In the lab, Kr (Fm-3m) shows a band gap of 11.6 eV (exciton series limit in absorption and reflection). ωB97X gives krypton (space group Im-3m) a calculated band gap of 12.9 eV.
PET-OMAD-S (machine-learned potential) gives CsAuBr2I (space group I4/mmm) a volume of 35 Å³/atom.
Measurements on C3H7NO2 (P-1) find a volume of 9.91 Å³/atom (diffraction). r2SCAN+D3(BJ) predicts that C<sub>3</sub>H<sub>7</sub>NO<sub>2</sub> (space group P-1) has a volume of 9 Å³/atom.
Measurements on CuTi (P4/mmm) find a volume of 14.08 Å³/atom (diffraction). MACE-MPA-0 (machine-learned potential) gives B2 CuTi (space group Pm-3m) a volume of 15 Å³/atom.
GAM gives BiSnLi<sub>8</sub>Ba<sub>4</sub>As<sub>6</sub> (space group I-42m) a volume of 25 Å³/atom.
r2SCAN meta-GGA gives CoNi4Ag3 (space group P4mm) a net moment of 0.5 μB/atom.
In experiments on unstrained TiTe2 (P-3m1), the volume is 26.76 Å³/atom (diffraction). vdW-DF2 predicts that 1T-TiTe2 (space group P-3m1) (-0.5% uniaxial strain along [11-20]) has a volume of 31 Å³/atom.
r2SCAN meta-GGA gives CuZnAlSe3 (space group Cm) a density of 4.914 g/cm³, a mean distance to the nearest neighbour of 2.376 Å, a lattice constant a of 6.880 Å, a lattice constant b of 11.94 Å, a lattice constant c of 6.856 Å and a β of the conventional cell of 109.5 °.
HSE06 hybrid DFT predicts that Nb<sub>2</sub>GeAs<sub>3</sub> (space group P-4m2) has a lowest optical phonon at the zone centre (negative if imaginary) of 121.4 cm⁻¹.
HSE06+D3(BJ) predicts that V<sub>3</sub>TeSe<sub>5</sub> (space group Cm) (on the lattice of Ta3TeSe5) has a net moment of 0.4 μB/atom.
r2SCAN meta-GGA predicts that InY<sub>8</sub>Sb<sub>3</sub>Te<sub>4</sub> (space group R-3m) has a volume of 30 Å³/atom.
DFT (PBEsol) gives cesium lithium mercury fluoride (CsLiHgF<sub>6</sub>) (space group P-31c) a volume of 19 Å³/atom.
mBEEF gives La<sub>6</sub>SbBi<sub>5</sub> (space group C2/m) (remark: doubtful: it includes the strain energy of another functional's geometry) an energy of formation of -1.2 eV/atom.
DFT (PBEsol) predicts that hafnium tin oxide (HfSn<sub>3</sub>O<sub>8</sub>) (space group Cmmm) (-2.25% biaxial strain in the (100) plane) has a lowest optical phonon at the zone centre (negative if imaginary) of 67.77 cm⁻¹, a mean electronic relative permittivity of 4.378 and a long-wavelength refractive index (mean over directions) of 2.092.
GFN1-xTB (tight binding) gives TaPd<sub>7</sub> intermetallic (space group I4/mmm) (remark: without LO-TO splitting) a top optical phonon of 205 cm-1.
Experimentally, Mo (Im-3m) has a volume of 15.57 Å³/atom (diffraction). EAM (force field) predicts that Mo (space group Fm-3m) has a volume of 17 Å³/atom.
DFT-LDA predicts that VFeAs2 (space group Pmc21) (spins 90° spiral) has a density of states within about 0.4 eV of the Fermi level of 0.937 states/eV per atom, a largest spin moment on one atom of 0.818 μB and an energy relative to the parallel start of 20.97 meV per Fe atom.
DFT (PBEsol) gives Pb4Hg3S6Se (space group R3m) a volume of 31 Å³/atom.
BEEF-vdW gives BaNi<sub>2</sub>Zn<sub>3</sub> intermetallic (space group Cmcm) a density of states within about 0.4 eV of the Fermi level of 0.581 states/eV per atom.
PBEsol+DMFT predicts that NiCo6Al (space group P4/mmm) has a largest lasting moment of a d shell in the paramagnet of 0.721 μB, a largest instantaneous moment of a d shell of 1.595 μB and a mass enhancement of the quasiparticles of 2.030.
DFT (PBEsol) gives barium strontium platinum telluride (BaSr<sub>3</sub>Pt<sub>4</sub>Te<sub>4</sub>) (space group C2/m) (-1% uniaxial strain along [010]) an energy relative to the unstrained cell of 0.647 meV/atom and a uniaxial stress, positive in tension of -0.833 GPa.
DFT (PBEsol) predicts that V<sub>6</sub>WFe intermetallic (space group Amm2) has a density of states within about 0.2 eV of the Fermi level of 1.073 states/eV per atom.
OFR2 predicts that Y3AgPd2Si2Ge (space group Amm2) (+3% uniaxial strain along [100], other dimensions held) has a calculated band gap of 0.0 eV.
HSE06 hybrid DFT gives Fe8P2Sb5As (space group Cm) a calculated band gap of 0.0 eV.